Relaxed structures from a DFT study of Pd on B's site in BP (F-43m)

They can include metastable forms and reference structures, such as a clean host or a free molecule. Learned potentials proposed many of the starting structures, and made any amorphous part.

A periodic cell (B26P27Pd, charge +2, net moment 1 μB), relaxed in DD-RSH-CAM:
54
Lattice="-6.8043 0 6.8043 0 6.8043 6.8043 -6.8043 6.8043 0" pbc="T T T"
B -2.307 2.31 0.023
B -4.496 4.496 0.023
B -2.282 0.026 2.277
B -4.538 2.267 2.286
B -0.019 2.287 2.278
B -6.784 4.52 2.278
B -2.265 4.54 2.286
B -4.521 6.78 2.276
P -3.401 3.403 3.405
P -5.678 5.677 3.405
P -7.93 7.934 3.405
B -4.521 0.018 4.534
B -6.794 2.289 4.531
B -9.069 4.538 4.548
B -4.539 4.541 4.535
B -6.804 6.805 4.541
B -2.282 6.789 4.534
B -9.068 9.07 4.535
B -4.538 9.073 4.547
B -6.814 11.322 4.531
P -5.679 3.424 5.667
P -7.935 5.675 5.669
P -3.422 5.68 5.668
P -10.185 7.931 5.668
P -5.673 7.936 5.669
P -7.928 10.187 5.667
B -4.519 2.287 6.763
B -6.806 4.547 6.811
B -2.284 4.52 6.763
B -9.065 6.802 6.812
B -4.542 6.809 6.812
B -6.801 9.064 6.811
P -7.94 3.422 7.933
P -10.189 5.666 7.933
P -5.675 5.678 7.937
P -7.933 7.932 7.937
P -3.418 7.945 7.933
P -5.667 10.189 7.933
P -10.206 10.208 7.96
P -12.34 8.078 8.068
P -8.072 12.337 8.068
B -4.543 4.544 9.074
B -6.804 6.805 9.081
B -9.064 9.067 9.074
P -7.928 5.677 10.208
P -5.679 7.933 10.208
P -10.206 7.956 10.207
P -12.462 10.205 10.205
P -7.95 10.21 10.205
P -10.205 12.459 10.207
P -8.128 8.137 12.354
P -12.283 12.278 12.354
P -10.206 10.207 12.474
Pd -6.804 6.805 13.542

A periodic cell (B26P27Pd, charge +1), relaxed in DD-RSH-CAM:
54
Lattice="-6.8043 0 6.8043 0 6.8043 6.8043 -6.8043 6.8043 0" pbc="T T T"
B -2.347 2.35 0.057
B -4.457 4.457 0.058
B -2.26 0.016 2.256
B -4.548 2.256 2.319
B -0.011 2.265 2.257
B -6.792 4.542 2.257
B -2.254 4.55 2.319
B -4.544 6.791 2.255
P -3.402 3.404 3.421
P -5.676 5.676 3.399
P -7.931 7.934 3.398
B -6.832 2.313 4.541
B -9.066 4.543 4.543
B -4.543 4.545 4.544
B -11.307 6.785 4.546
B -6.804 6.805 4.541
B -2.3 6.827 4.546
B -9.064 9.065 4.543
B -4.541 9.068 4.544
B -6.775 11.297 4.541
P -5.687 3.424 5.669
P -7.935 5.676 5.67
P -3.42 5.687 5.67
P -10.187 7.924 5.67
P -5.672 7.934 5.67
P -7.921 10.185 5.669
B -4.534 2.273 6.763
B -2.269 4.533 6.763
B -6.808 4.551 6.822
B -9.061 6.801 6.822
B -4.546 6.81 6.822
B -6.798 9.06 6.822
P -7.946 3.43 7.949
P -10.205 10.207 7.942
P -10.181 5.662 7.95
P -5.675 5.679 7.95
P -7.931 7.932 7.95
P -3.426 7.948 7.95
P -12.411 8.009 7.993
P -5.661 10.18 7.95
P -8.002 12.406 7.994
B -4.536 4.536 9.073
B -6.803 6.805 9.103
B -9.07 9.074 9.074
P -7.918 5.687 10.249
P -10.221 7.947 10.19
P -5.69 7.924 10.249
P -12.469 10.186 10.186
P -7.941 10.23 10.186
P -10.191 12.467 10.191
P -8.191 8.207 12.411
P -12.222 12.209 12.411
P -10.206 10.209 12.47
Pd -6.803 6.807 13.313

A periodic cell (B26P27Pd, net moment 1 μB), relaxed in DD-RSH-CAM with forces of up to 0.16 eV/Å left:
54
Lattice="-6.8043 0 6.8043 0 6.8043 6.8043 -6.8043 6.8043 0" pbc="T T T"
B -2.315 2.329 0.031
B -4.479 4.486 0.03
B -4.538 2.265 2.298
B -6.791 4.543 2.282
B -2.256 4.551 2.298
B -9.061 6.818 2.28
B -4.537 6.803 2.281
B -6.808 9.078 2.283
P -3.397 3.408 3.418
P -5.669 5.679 3.415
P -7.93 7.941 3.415
B -6.818 2.315 4.524
B -11.301 6.796 4.527
B -2.298 6.824 4.527
B -6.781 11.305 4.525
B -9.066 4.543 4.552
B -4.533 4.545 4.558
B -6.799 6.81 4.557
B -9.065 9.076 4.558
B -4.533 9.077 4.552
P -5.679 3.415 5.676
P -7.935 5.676 5.679
P -3.401 5.689 5.677
P -10.197 7.932 5.678
P -5.665 7.944 5.68
P -7.919 10.206 5.676
B -4.543 2.266 6.793
B -6.803 4.547 6.826
B -2.251 4.551 6.792
B -9.066 6.806 6.826
B -4.533 6.815 6.826
B -6.796 9.073 6.826
P -7.94 3.414 7.948
P -10.2 5.67 7.948
P -3.4 7.951 7.948
P -10.201 10.213 7.95
P -5.659 10.206 7.948
P -5.668 5.681 7.951
P -7.93 7.94 7.952
P -12.426 7.998 8.037
P -7.978 12.427 8.036
B -6.8 6.81 9.1
B -9.066 9.078 9.083
B -11.338 11.346 9.084
P -7.926 5.681 10.235
P -10.213 7.944 10.202
P -5.673 7.939 10.234
P -12.472 10.196 10.2
P -7.931 10.228 10.2
P -10.189 12.48 10.202
P -8.16 8.184 12.353
P -12.243 12.24 12.353
P -10.201 10.211 12.489
Pd -6.8 6.811 13.374

A periodic cell (B26P27Pd, charge +3), relaxed in DD-RSH-CAM with forces of up to 0.20 eV/Å left:
54
Lattice="-6.8043 0 6.8043 0 6.8043 6.8043 -6.8043 6.8043 0" pbc="T T T"
B -4.522 4.521 0.001
Pd -6.805 6.805 0.07
B -2.295 0.039 2.286
B -4.53 2.273 2.259
B -0.028 2.299 2.288
B -6.775 4.504 2.289
B -2.273 4.529 2.259
B -4.507 6.764 2.285
P -3.401 3.401 3.388
P -5.678 5.674 3.408
P -7.928 7.934 3.408
B -4.535 0.047 4.524
B -6.763 2.267 4.525
B -2.267 2.27 4.523
B -9.071 4.533 4.549
B -4.534 4.534 4.523
B -0.04 4.535 4.524
B -6.803 6.804 4.537
B -2.268 6.755 4.523
B -4.537 9.075 4.549
P -5.675 3.426 5.66
P -7.934 5.673 5.663
P -3.428 5.674 5.661
P -10.179 7.934 5.66
P -5.673 7.934 5.663
P -7.931 10.182 5.66
B -4.51 2.292 6.748
B -2.292 4.511 6.748
B -9.085 2.283 6.804
B -6.805 4.543 6.8
B -9.066 6.801 6.8
B -4.541 6.806 6.8
B -6.802 9.064 6.8
P -7.937 3.417 7.917
P -10.19 5.667 7.915
P -5.674 5.676 7.921
P -7.933 7.931 7.922
P -3.417 7.94 7.915
P -5.671 10.191 7.917
P -10.205 10.206 7.972
P -12.282 8.132 8.112
P -8.13 12.278 8.114
B -4.549 4.549 9.07
B -6.803 6.804 9.059
B -9.058 9.058 9.07
P -7.935 5.669 10.169
P -5.672 7.937 10.169
P -10.198 7.964 10.211
P -12.453 10.218 10.213
P -7.959 10.193 10.213
P -10.213 12.448 10.211
P -8.083 8.08 12.312
P -12.331 12.333 12.315
P -10.206 10.206 12.47

A periodic cell (B26P27Pd, charge -3), relaxed in DD-RSH-CAM with forces of up to 0.13 eV/Å left:
54
Lattice="-6.8043 0 6.8043 0 6.8043 6.8043 -6.8043 6.8043 0" pbc="T T T"
B -6.805 4.505 2.313
B -9.094 6.8 2.317
P -3.406 3.398 3.391
P -5.671 5.673 3.383
P -7.933 7.941 3.383
B -6.823 2.315 4.51
B -9.073 4.534 4.547
B -4.54 4.541 4.543
B -6.805 6.803 4.539
B -9.074 9.063 4.545
P -3.372 5.664 5.65
P -5.677 3.397 5.656
P -7.944 5.666 5.668
P -10.224 7.928 5.658
P -5.666 7.938 5.659
P -7.945 10.219 5.652
Pd -0.204 6.649 6.674
B -9.086 2.301 6.783
B -6.797 4.543 6.809
B -9.073 6.809 6.808
B -4.516 6.802 6.801
B -11.384 9.038 6.823
B -6.805 9.083 6.802
B -9.112 11.291 6.817
P -7.933 3.393 7.926
P -10.222 5.674 7.925
P -5.661 5.675 7.934
P -7.937 7.942 7.934
P -3.365 7.937 7.925
P -10.247 10.165 7.902
P -5.671 10.23 7.926
P -12.508 7.923 7.962
P -8.119 12.277 8.16
B -9.067 4.544 9.07
B -11.359 6.824 9.064
B -6.807 6.802 9.082
B -13.589 9.069 9.068
B -9.076 9.073 9.077
B -4.547 9.055 9.058
B -11.335 11.34 9.077
P -7.945 5.662 10.215
P -10.211 7.918 10.181
P -5.671 7.938 10.211
P -12.489 10.208 10.184
P -7.921 10.207 10.204
P -10.205 12.497 10.211
B -9.083 6.842 11.315
B -11.34 9.072 11.332
B -13.573 11.318 11.318
B -11.316 13.573 11.322
P -8.086 8.135 12.312
P -12.327 12.326 12.341
P -10.212 10.205 12.48
B -11.321 11.323 13.586

A periodic cell (B26P27Pd, charge -2, net moment 1 μB), relaxed in DD-RSH-CAM with forces of up to 0.14 eV/Å left:
54
Lattice="-6.8043 0 6.8043 0 6.8043 6.8043 -6.8043 6.8043 0" pbc="T T T"
B -4.55 6.811 2.281
B -6.802 9.067 2.283
P -3.41 3.395 3.394
P -5.682 5.665 3.391
P -7.945 7.929 3.391
B -4.546 4.531 4.546
B -6.813 6.797 4.544
B -9.081 9.062 4.546
B -4.543 9.067 4.544
B -6.79 11.296 4.507
P -5.684 3.386 5.663
P -7.95 5.662 5.668
P -3.397 5.666 5.664
P -10.229 7.926 5.664
P -5.676 7.932 5.667
P -7.944 10.208 5.663
B -6.813 4.526 6.811
B -9.086 6.797 6.811
B -4.538 6.798 6.81
B -11.352 9.068 6.822
B -6.813 9.068 6.81
B -2.3 9.092 6.792
B -9.081 11.328 6.823
B -4.523 11.305 6.792
P -7.947 3.378 7.93
P -10.237 5.664 7.929
P -5.677 5.663 7.938
P -7.948 7.932 7.938
P -3.389 7.93 7.93
P -10.216 10.198 7.924
P -5.68 10.215 7.931
P -12.443 7.985 8.027
P -7.993 12.408 8.034
B -9.074 4.538 9.067
B -6.813 6.796 9.084
B -9.081 9.066 9.083
B -4.551 9.056 9.068
B -11.349 11.333 9.083
B -6.824 11.33 9.089
B -9.078 13.587 9.088
P -7.949 5.661 10.216
P -10.227 7.914 10.193
P -5.678 7.932 10.215
P -12.5 10.189 10.195
P -7.928 10.208 10.196
P -10.205 12.486 10.194
B -9.115 6.823 11.309
B -6.836 9.103 11.311
B -9.083 11.331 11.347
B -11.315 13.575 11.309
P -8.133 8.129 12.302
P -12.297 12.27 12.303
P -10.215 10.2 12.491
Pd -6.822 6.79 13.418

A periodic cell (B26P27Pd, charge -1, net moment 2 μB), relaxed in DD-RSH-CAM with forces of up to 0.12 eV/Å left:
54
Lattice="-6.8043 0 6.8043 0 6.8043 6.8043 -6.8043 6.8043 0" pbc="T T T"
B -2.317 2.322 0.023
B -4.486 4.485 0.023
B -4.546 2.258 2.292
B -6.809 4.535 2.275
B -2.257 4.549 2.292
B -9.069 6.8 2.275
B -4.538 6.811 2.275
P -3.401 3.403 3.409
P -5.676 5.676 3.392
P -7.932 7.935 3.392
B -6.829 2.311 4.533
B -9.069 4.539 4.548
B -4.541 4.544 4.545
B -11.305 6.78 4.532
B -6.804 6.806 4.545
B -2.302 6.83 4.532
B -9.066 9.066 4.545
B -4.538 9.071 4.548
B -6.779 11.3 4.532
P -5.675 3.409 5.67
P -7.937 5.673 5.674
P -3.402 5.676 5.671
P -10.205 7.934 5.671
P -5.67 7.938 5.674
P -7.932 10.202 5.67
B -4.523 2.287 6.808
B -6.804 4.542 6.821
B -9.07 6.804 6.82
B -4.537 6.806 6.82
B -6.803 9.069 6.821
B -9.084 11.324 6.808
P -7.94 3.405 7.944
P -10.207 5.668 7.944
P -3.4 7.942 7.944
P -10.206 10.208 7.929
P -5.667 10.205 7.944
P -5.671 5.674 7.952
P -7.937 7.937 7.952
P -12.407 8.015 8.01
P -8.004 12.4 8.011
B -6.804 6.805 9.101
B -13.603 9.076 9.08
B -9.074 9.076 9.085
B -11.337 11.339 9.085
P -7.931 5.676 10.24
P -10.22 7.93 10.198
P -5.676 7.934 10.24
P -12.483 10.193 10.197
P -7.929 10.222 10.197
P -10.192 12.485 10.198
P -8.154 8.167 12.355
P -12.258 12.248 12.355
P -10.206 10.207 12.484
Pd -6.804 6.805 13.376

A periodic cell (B26P27Pd, charge -1), relaxed in DD-RSH-CAM with forces of up to 0.10 eV/Å left:
54
Lattice="-6.8043 0 6.8043 0 6.8043 6.8043 -6.8043 6.8043 0" pbc="T T T"
B -4.536 2.264 2.272
B -6.797 4.534 2.304
B -9.065 6.807 2.299
B -4.543 6.804 2.299
B -6.81 9.077 2.304
P -3.401 3.403 3.407
P -5.668 5.67 3.425
P -7.939 7.941 3.425
B -9.074 4.535 4.55
B -4.533 9.076 4.55
B -4.53 4.534 4.566
B -6.804 6.805 4.565
B -9.078 9.077 4.566
P -5.683 3.394 5.671
P -7.943 5.668 5.679
P -3.387 5.685 5.673
P -10.22 7.926 5.673
P -5.664 7.943 5.679
P -7.925 10.217 5.671
B -4.57 2.241 6.811
B -9.095 2.299 6.795
B -6.806 4.534 6.819
B -9.08 6.802 6.82
B -4.527 6.808 6.82
B -6.801 9.077 6.819
B -9.038 11.37 6.811
P -7.942 3.391 7.936
P -10.227 5.668 7.935
P -5.668 5.672 7.941
P -7.939 7.939 7.941
P -3.381 7.943 7.935
P -10.206 10.207 7.946
P -5.665 10.22 7.936
P -12.46 7.972 8.078
P -7.951 12.443 8.078
B -9.071 4.543 9.076
B -6.804 6.805 9.083
B -9.07 9.072 9.084
B -11.342 11.343 9.084
P -7.939 5.67 10.21
P -10.217 7.93 10.199
P -5.668 7.94 10.21
P -12.484 10.197 10.2
P -7.927 10.218 10.2
P -10.195 12.485 10.199
B -9.107 6.823 11.303
B -6.819 9.114 11.301
B -13.593 11.301 11.301
B -11.305 13.592 11.304
P -8.125 8.143 12.299
P -12.287 12.272 12.299
P -10.206 10.207 12.497
Pd -6.804 6.805 13.443
B -11.317 11.312 13.599
